CaCd2Sb2 (P-3m1): calculated and measured properties

Volume
- expt.: 28.44 Å³/atom (diffraction)
- calculated, r²SCAN+rVV10: 28.41 Å³/atom
- calculated, BEEF-vdW: 30.28 Å³/atom
- calculated, MACE-MPA-0 (machine-learned potential): 29.67 Å³/atom
- calculated, HSE06: 29.01 Å³/atom
- calculated, PET-OMAD-S (machine-learned potential): 27.83 Å³/atom
- calculated, PBE: 29.51 Å³/atom
- calculated, PET-MAD-S 1.6 (machine-learned potential): 28.92 Å³/atom
- calculated, LDA: 26.71 Å³/atom
- calculated, TPSS: 29.04 Å³/atom
- calculated, PBEsol+D3(BJ): 26.36 Å³/atom
- calculated, PBEsol: 27.92 Å³/atom
- calculated, PET-OMat-S (machine-learned potential): 29.51 Å³/atom
- calculated, vdW-DF-cx: 28.35 Å³/atom
- calculated, r²SCAN: 28.95 Å³/atom

Lattice constant a
- expt.: 4.649 Å (diffraction)
- calculated, PBE: 4.723 Å
- calculated, PBEsol: 4.639 Å
- calculated, r²SCAN: 4.681 Å

Lattice constant c
- expt.: 7.597 Å (diffraction)
- calculated, PBE: 7.64 Å
- calculated, r²SCAN: 7.626 Å
- calculated, PBEsol: 7.489 Å

Lattice thermal conductivity at 300 K
- expt.: 1.06 W/(m K) (thermal conductivity, 295 K, less the electrons' part, measured total less a negligible Wiedemann-Franz part)
- calculated, Boltzmann equation in r²SCAN+rVV10: 2.19 W/(m K)
- calculated, Slack's formula on r²SCAN+rVV10's elastic constants: 3.8 W/(m K)
- calculated, r²SCAN+rVV10: 2.2 W/(m K)
- calculated, Boltzmann equation in r²SCAN: 1.9 W/(m K)